Formula  Space group  Case  Method  Remark  Result  lab value
SnSe2 (tin(IV) selenide)  I4/mcm, #140  -  SevenNet-l3i5 (machine-learned potential)  without LO-TO splitting  maximum zone-center phonon frequency (no LO-TO splitting) 253 cm⁻¹  -
FrLiMgTeSe  C2221, #20  -  r²SCAN+SOC  -  average volume per atom 32.0 Å³/atom  -
HgSe (mercuric selenide)  Pnma, #62  under biaxial strain of -2.25% in the (100) plane  r²SCAN+D3(BJ)  -  calculated min. direct gap 0.313 eV  unstrained HgSe (F-43m): band gap = 0.0 eV (zero-gap material)
Sr4CdHgAs4  Cm  -  AM05  doubtful: the gap is so narrow that the bands may be inverted  m_h* (harmonic average over directions) 0.146 m0  -
BeAg2SiSe4  I-4, #82  -  DFT (PBEsol)  -  average volume per atom 21.7 Å³/atom  -
CsAuH2  R-3m  -  DFT (PBEsol)  doubtful: it relaxed to a cell whose proportions differ from the given one's by over 8%  heat of formation -0.22 eV/atom  -
Sc3CuO6  P-1  -  PBEsol+SOC  -  calculated min. direct gap 0.772 eV  -
Rh5Pt  P4/mmm, #123  -  HSE06 hybrid DFT  -  average volume per atom 13.8 Å³/atom  -
ZrNbSn  I4/mmm, #139  under biaxial strain of +3% in the (110) plane  HSE06 hybrid DFT  -  N(E) within ~0.2 eV of E_F 0.435 states/eV per atom; strain energy per atom 36.94 meV/atom; average of the two in-plane principal stresses (tension taken as positive) 8.735 GPa  -
YAgOSe  P4/nmm, #129  -  HSE06 hybrid DFT  -  calculated min. direct gap 2.018 eV  -
CaPbMo2O8  I-4, #82  -  DFT (PBEsol)  -  m_h* (harmonic average over directions) 1.847 m0; Voigt–Reuss–Hill shear modulus 30.87 GPa; VRH-averaged elastic modulus E 81.73 GPa; max. Γ phonon freq. (computed cell) 867.7 cm⁻¹; mixing energy relative to CaMoO4 and PbMoO4 in the I41/a structure 9.206 meV/atom; Hill-averaged Poisson ratio 0.324  -
Be4Te3Se  Amm2  +1% biaxial strain in the (010) plane  r2SCAN meta-GGA  -  frequency of the lowest Γ-point optical mode (negative values denote imaginary frequencies) 28.98 cm⁻¹  -
ZrCdGa2  P4/mmm  at 1.5 GPa  HISS  -  frequency of the lowest Γ-point optical mode (negative values denote imaginary frequencies) 119.4 cm⁻¹  -
CsCl-type LuZn  -  -  DFT (PBEsol)  -  N(E) within ~0.2 eV of E_F 0.847 states/eV per atom; mean Fermi velocity ⟨v_F⟩ 3.998 10⁵ m/s; Voigt–Reuss–Hill shear modulus 41.91 GPa; VRH-averaged elastic modulus E 106.1 GPa; C11 109.0 GPa; C12 58.49 GPa  -
TlNbO3 (thallium niobate)  R3m, #160  -  WC  -  heat of formation -2.12 eV/atom  -
CdSc2InN  P4/mmm, #123  -  HSE06 hybrid DFT  -  N(E) within ~0.2 eV of E_F 0.264 states/eV per atom  -
ordered CsBa0.25Sr0.75Bi  I-42m, #121  -  PET-OMat-S (machine-learned potential)  -  average volume per atom 53.0 Å³/atom  -
PdPtIn2  Fm-3m, #225  -  MACE-MPA-0 (machine-learned potential)  -  frequency of the lowest Γ-point optical mode (negative values denote imaginary frequencies) 66.16 cm⁻¹  -
ZnGa2Te4 (zinc gallium telluride)  P-42m, #111  -  AM05  -  frequency of the lowest Γ-point optical mode (negative values denote imaginary frequencies) 52.82 cm⁻¹  -
CdHgZnSe3  Cm, #8  -  rVV10  doubtful: it includes the strain energy of another functional's geometry  heat of formation -0.41 eV/atom  -
Ga2BP3  P3m1  +1.2% uniaxial strain along [0001]  r2SCAN meta-GGA  -  average strain perpendicular to the loading direction -0.219 %  -
CsBr (cesium bromide)  P63/mmc, #194  using the CsI cell parameters  DD-PBE0  -  calculated band-gap energy 7.19 eV  unstrained CsBr (Pm-3m): band gap = 7.3 eV
PtPdNi2Si2  P4mm, #99  uniaxial strain ε = -1.6% along [001]  r2SCAN meta-GGA  -  phonon resistivity ρ_ph perpendicular to c at T = 300 K 9.832 μΩ cm; phonon-limited resistivity along the c axis at 300 K 11.98 μΩ cm; electron-phonon coupling parameter 0.125; average distance an electron travels between collisions at 300 K 26.36 nm  -
HfZr2Se3Te3  P3m1, #156  -  r²SCAN+rVV10  -  N(E) within ~0.2 eV of E_F 0.182 states/eV per atom  -